Computed values

| Formula | Symmetry | Functional | Remark | Formation energy [eV per atom] | observed |
|---|---|---|---|---|---|
| KScNb2O6 | I-42m | DFT (PBEsol) | - | -2.63 | - |
| Pb2BiNbO6 | #87 | r2SCAN meta-GGA | - | -1.83 | - |
| Pt2Al3 | #164 | DFT (PBEsol) | - | -1.00 | formation enthalpy -475 kJ/mol (quoted from the de Boer and Pretorius compilations) |
| Ni6TaGeSi | #174 | DFT (PBEsol) | - | -0.30 | - |
| InAl2BAs4 | #156 | PET-MAD-S 1.6 (machine-learned potential) | - | -0.20 | - |
| Pb2GeGa5 | #156 | optB88-vdW | doubtful: it includes the strain energy of another functional's geometry | 0.12 | - |
| LiAlBiNbO6 | #6 | MACE-MPA-0+D3(BJ) (machine-learned potential) | - | -2.44 | - |
| Ir3Ga | #221 | MS2 | doubtful: it includes the strain energy of another functional's geometry | -0.03 | - |
| Ag2InVO5 | #99 | DFT (PBEsol) | doubtful: it includes the strain energy of another functional's geometry | -0.98 | - |
| ordered Hf0.25Zr0.75O2 | #25 | DFT (PBEsol) | doubtful: it includes the strain energy of another functional's geometry | -3.56 | - |
| GeSi11 | #25 | r2SCAN meta-GGA | - | 0.01 | - |
| Hf2Zn | #139 | DFT-LDA | - | -0.17 | - |
| ordered Mg0.5Zn0.5Li3 | #123 | DFT (PBEsol) | - | -0.05 | - |
| TaSi2C3 | #156 | DFT-LDA | doubtful: it includes the strain energy of another functional's geometry | -0.01 | - |
| WMoS3Te | #156 | rev-vdW-DF2 | - | -0.75 | - |
| Sn2GePb | #156 | DFT (PBE) | doubtful: it includes the strain energy of another functional's geometry | 0.17 | - |
| PbTaGe2 | #25 | DFT (PBEsol) | - | 0.66 | - |
| InBN2 | P3m1 | DFT (PBEsol) | - | 0.07 | - |
| La2Ag3Ni3Al4 | #38 | vdW-DF-C09 | - | -0.36 | - |
| Li5TiP3 | #15 | DFT-LDA | doubtful: it includes the strain energy of another functional's geometry | -0.77 | - |
| BaCaTi2O6 | #160 | SevenNet-l3i5+D3(BJ) (machine-learned potential) | - | -3.16 | - |
| PbHfS3 | Pnma | DFT (PBE) | - | -1.16 | - |
| ZrGeO4 | #65 | DFT (PBE) | - | -2.43 | - |
| V2Nb3Ta2C7 | R3m | PET-OMat-S (machine-learned potential) | - | -0.52 | - |